## LaNbO4 (I41/a), (001) surface, 5.9 Å film
rev-vdW-DF2 results
electron affinity χ: 2.82 eV

## rhombohedral MnPSe$_{3}$ (R-3), two-dimensional crystal, 2 layers thick
r²SCAN+rVV10 results
remark: not the ground state
electron affinity χ: 5.01 eV

## tetragonal LaSbTe(100) surface (P4/nmm), slab thickness = 8.7 Å
PBEsol results
electron affinity χ: 4.22 eV

## rhombohedral CsBrF$_{6}$(11-20) surface (R-3), slab thickness = 11.9 Å
PBE results
electron affinity χ: 4.32 eV

## CdZnSeTe (R3m), (11-20) surface, 6.6 Å film
PBE results
electron affinity χ: 3.94 eV

## tetragonal LaOBiS$_{2}$, two-dimensional crystal, 2 layers thick
PBE+D3(BJ) results
electron affinity χ: 4.50 eV

## trigonal AlGaN$_{2}$(11-20) surface (P3m1), slab thickness = 7.9 Å
PBEsol results
electron affinity χ: 3.60 eV

## ZnSe(110) surface, slab thickness = 10.0 Å
LDA results
electron affinity χ: 4.24 eV
expt.: electron affinity 4.12 eV ((110) face, photoemission ionisation energy minus band gap)

## orthorhombic MgSiN$_{2}$(100) surface, slab thickness = 7.9 Å
PBEsol results
electron affinity χ: 2.64 eV

## P-WCu$_{2}$S$_{4}$, two-dimensional crystal, 1-layer-thick film
PBE+D3(BJ) results
electron affinity χ: 4.05 eV

## orthorhombic GeZrO$_{4}$(100) surface (Cmmm), slab thickness = 6.6 Å
PBE results
electron affinity χ: 6.23 eV

## orthorhombic SnSi$_{5}$(010) surface (Imm2), H-terminated 17.8 Å slab
PBE results
electron affinity χ: 3.78 eV